Computed values

Q: What does PET-OMat-S (machine-learned potential) give for Pd$_2$ZrSi$_2$ [I4/mmm]?
A: The cell volume per atom is 16.0 Å³/atom.

Task: estimate the EAM (force field) result for Ni$_4$Cu [I4/m].
Answer: cell volume per atom 11.1 Å³/atom

Q: What does HSE give for Nb$_2$C [P$\bar{3}$m1]?
A: The cell volume per atom is 13.9 Å³/atom.

Task: estimate the HISS result for hexagonal NiTe.
Answer: cell volume per atom 17.7 Å³/atom
Experimentally, it has a volume of 18.15 Å³/atom (diffraction).